Calculated properties

Crystal; Symmetry; Case; Method; Remark; Result; experiment
VZrS4; Pc; -; BLYP; -; net magnetization 0.17 μB per atom; -
iron monoboride (FeB); Cmcm; -; HSE06; -; "density of states within about 0.4 eV of the Fermi energy 0.289 states/eV per atom; spin polarization ratio near the Fermi energy -9.41 %; maximum site-projected spin moment 2.895 μ_B"; FeB (Pnma): ordered moment 1.1 μB (for Fe, 4 K, magnetisation)
MnGdGe2O7; Cmme; Ar_i× defect, 44-atom supercell, referenced to the pure elements; r2SCAN; doubtful: it includes the strain energy of another functional's geometry; E_f 5.79 eV; -
NiScLaP2; P6_3mc; V_La× defect, 30-atom supercell, referenced to the pure elements; r2SCAN; -; E_f 5.49 eV; -
Nb3Te; Pm-3n; -; rev-vdW-DF2; -; density of states within about 0.4 eV of the Fermi energy 0.524 states/eV per atom; -
In9Cu11; P2/m; -; r2SCAN; -; "lattice constant a 7.358 angstrom; unit cell dimension b 4.342 angstrom; c-axis length 10.40 angstrom"; -
Pt2Nb; Immm; Au_Pt defect, site fraction 1/18; HSE06; -; density of states within about 0.4 eV of the Fermi energy 0.434 states/eV per atom; -
(010) TiNb5C6 surface; C2/m; 4.7 Å thick layer; PBEsol; -; E_vac − E_F 4.04 eV; -
Ga2WHf2; P4/mbm; -; r2SCAN; -; "lattice constant a 6.892 angstrom; c-axis length 3.658 angstrom"; -
Pb2MgS2Se; P3m1; -; HSE06; -; "calculated maximum gap around the Fermi energy 0.963 eV; calculated ε(lowest unoccupied) − ε(highest occupied) 0.963 eV"; -
cobalt(III) chloride (CoCl3); -; V_Cl× defect in a sheet, 32-atom simulation cell; r2SCAN+rVV10; doubtful: the cell isn't fully relaxed; "net spin magnetisation per cell 13 μ_B; maximum site-projected spin moment 2.720 μ_B"; -
Au2In3P5; C2/m; -; PBEsol; -; atomic volume 18.9 A^3/atom; -